First-principles data

r2SCAN run on V5S6 (C2/m), (001) surface finished: molecular H2O adsorption energy (DFT, r2SCAN) = -0.88 eV
r2SCAN with spin-orbit coupling run on CdAl2GeAs4 (I-4) finished: linear-in-k spin-splitting parameter of the conduction band edge from r²SCAN = 0.11 eV Å, relative weight of the Rashba component in the r2SCAN conduction-band-edge spin texture = 57 %, fraction of the CBM spin texture along a single axis (r2SCAN) = 67 %, overall single-axis fraction of the CBM spin texture (r2SCAN) = 36 %, r2SCAN VBM valley splitting = 0.000 meV
r2SCAN run on Pt2ZrY (No. 38) finished: modulus of rigidity = 35.9 GPa, E = 99.3 GPa
r2SCAN+rVV10 run on TcCs2O3F3 (No. 36) finished: mean atomic volume = 18.0 Å³/atom
PBEsol ΔSCF, scaled to measurement run on Mg2LaPN4 (No. 121) finished: estimated lowest 4f→5d absorption energy of Ce³⁺ = 2.52 eV
r2SCAN run on Sr6PtTi5O18 (C2/m) finished: net magnetic moment μ = 0.00 μB/atom
r2SCAN run on Ta2Hf7C6Te3 (No. 193) finished: formation energy = -0.85 eV atom⁻¹
r2SCAN run on Pd2Co (No. 139) finished: formation energy = -0.02 eV atom⁻¹
PBEsol run on BiTi3(100) surface (No. 139) finished: E_surf = 1.39 J m⁻²
r2SCAN run on Pt3Ge2 (Ibam) finished: net magnetic moment μ = 0.00 μB/atom
r2SCAN run on TiSi (No. 198) finished: net magnetic moment μ = 0.00 μB/atom
r2SCAN run on orthorhombic RhGe finished: computed bandgap = 0.00 eV [lab value: band gap = 0 eV (B31 (MnP type), a metal, no gap)]
r2SCAN+rVV10 run on BaCaSi (Pnma) finished: formation energy = -0.55 eV atom⁻¹
a search for hops corrected in HSE06 (with a learned potential, which alone relaxed some or all structures) run on ordered Mg0.625Zn0.375O (No. 123), ion: H, by: interstitial, directions: 3 finished: 3D migration barrier of interstitial H (HSE06) = 0.45 eV
r2SCAN+U run on CuSr2O3 (No. 71) finished: density = 5.47 g/cc, formation energy with respect to competing phases = -30 meV per atom
r2SCAN, against HSE06's band edges run on GaBe2PN4 (No. 82), sodium interstitial finished: donor ionization energy = 1.93 eV, deepest defect transition level, from the nearer of the VBM and CBM = 1.93 eV
r2SCAN+U run on FeSbO4 (No. 109) finished: computed minimum direct energy gap = 2.01 eV
HSE06 run on WMgN2 (No. 11) finished: net magnetic moment μ = 0.00 μB/atom
r2SCAN+rVV10 run on LiBeSb (P63mc) finished: modulus of rigidity = 52 GPa, E = 120 GPa
r2SCAN+rVV10 run on Rb2Si10O21 (P-1) finished: net magnetic moment μ = 0.00 μB/atom
r2SCAN+rVV10 run on Ba4Na2O5 (No. 2) finished: density = 5.31 g/cc, formation energy with respect to competing phases = 67 meV per atom, cohesion energy = 4.68 eV atom⁻¹
r2SCAN run on Chevrel-phase Mo3Li2S4 finished: mean atomic volume = 16.6 Å³/atom
the study of adsorption in HSE06 (starting from r2SCAN's structures) run on NiScC2(001) surface (No. 129) finished: HSE06-calculated hydrogen adsorption energy ΔE_H = -0.15 eV, E_ads of CO (HSE06) = -0.68 eV, HSE06 adsorption energy difference E_ads(H) − E_ads(CO) = 0.53 eV
r2SCAN run on Zr3Ru2Pb2 (I4/mmm) (remark: the magnetic order is undecided) finished: maximum local moment m_max = 0.20 μB, saturation magnetization = 0.07 T, spin polarization ratio at the Fermi energy (absolute value) = 6 %, ferromagnetic stabilization energy relative to the lowest competing magnetic order = 2 meV per magnetic atom
r2SCAN run on Zr4HfMgN6 (No. 164) finished: modulus of rigidity = 148 GPa, E = 368 GPa
r2SCAN run on Ta12Na5N20(101) surface (No. 12) finished: work function Φ = 3.45 eV
HSE06 run on zinc-blende ZnS (No. 216) finished: computed minimum direct energy gap = 3.28 eV, density = 4.05 g/cc, formation energy with respect to competing phases = -604 meV per atom [lab value: band gap = 3.84 eV (β, zincblende), density = 4.087 g/cm³ (cubic (-43m), single crystal)]
r2SCAN run on GaRu2As (No. 4) finished: formation energy = -0.27 eV atom⁻¹
r2SCAN run on Ca3MoO6 (P21/c) finished: mean atomic volume = 12.8 Å³/atom
r2SCAN, against HSE06's band edges run on Al5Ga2In5TeS17 (No. 1), beryllium substituting for aluminum finished: donor ionization energy = 1.99 eV
r2SCAN+rVV10 run on CrSc22GdTe12Se24 (No. 6) (remark: the magnetic order is undecided) finished: maximum local moment m_max = 6.98 μB, saturation magnetization = 0.03 T, ferromagnetic stabilization energy relative to the lowest competing magnetic order = -3 meV per magnetic atom
r2SCAN run on Hf6Ge4Si4SbTe (Pmm2) finished: mean atomic volume = 18.4 Å³/atom